First-principles data

| Crystal | Space group | System | Method | Theoretical energy band gap [eV] | experiment |
|---|---|---|---|---|---|
| Pb2SbNbO6 | No. 38 | +2.4% (001) biaxial strain, out-of-plane dimension fixed | PBEsol | 0.84 | - |
| SnGeSi2O8 | C2 | +1.6% uniaxial strain along [100], other dimensions held | HSE06@PBE | 5.34 | - |
| xenotime YPO4 | I41/amd | +4.5% shear strain between [100] and [001] | HSE06@PBE | 7.96 | unstrained YPO4 (I41/amd): optical gap = 8.55 eV (powder, 7 K, exciton peak in VUV luminescence excitation spectrum) |
| La5ScO9 | No. 146 | - | PBE | 3.81 | - |